First-principles data

UNi2B2C (space group #139), +0.75% uniaxial strain along [110] | PBEsol | cell volume per atom 10.4 Å³ per atom
LaCuAuSn2 (space group #119) | PBEsol+D3(BJ) | cell volume per atom 21.7 Å³ per atom
TaTi3O8 (space group #148) | PBEsol | cell volume per atom 9.8 Å³ per atom
brannerite-type zinc metavanadate | PBEsol | cell volume per atom 10.9 Å³ per atom [experiment: ZnV2O6 (C2): volume 11.07 Å³/atom (diffraction)]
CdGaBiTe (space group R3m) | PBEsol | cell volume per atom 32.9 Å³ per atom
B2 nickel monoaluminide (space group #221) | LDA | cell volume per atom 11.4 Å³ per atom [experiment: volume 11.96 Å³/atom (diffraction)]
ScAl6GaN8 (space group #156) | PBEsol | cell volume per atom 11.0 Å³ per atom
Rh7Au (space group #225) | PBEsol | cell volume per atom 13.9 Å³ per atom
Ta2OsIr2NiZn2 (space group C2) | PBEsol | cell volume per atom 14.3 Å³ per atom
Zn2AlO4 (space group I4/mmm) | SevenNet-l3i5 (machine-learned potential) | cell volume per atom 10.3 Å³ per atom
Y3Au2Al7 (space group #166) | vdW-DF2 | cell volume per atom 20.4 Å³ per atom
Hf3Br2Cl4 (space group #156), -2.25% biaxial strain in the (0001) plane | rev-vdW-DF2 | cell volume per atom 21.4 Å³ per atom